Within r2SCAN+rVV10, RbK4Cl5 (space group No. 47) is found to have an E_f of -2.25 eV per atom.
Within r2SCANh, Li2ReO4 (space group Cmce) is found to have a r²SCANh bandgap E_g of 1.47 eV and an offset of the lowest direct bandgap above the fundamental bandgap with the r2SCANh hybrid functional of 0.14 eV.
Tl2AgTaS4 (space group No. 15) was studied in r2SCAN+rVV10, where its modulus of elasticity in shear equals 8 GPa and its tensile modulus equals 20 GPa.
Within DFT (r2SCAN), Zr2Co (space group No. 140) is found to have a bulk elastic modulus of 109 GPa. As measured, Zr2Co (I4/mcm) has a bulk modulus of 100 GPa (tetragonal CuAl2-type, 303 K, high-pressure synchrotron XRD).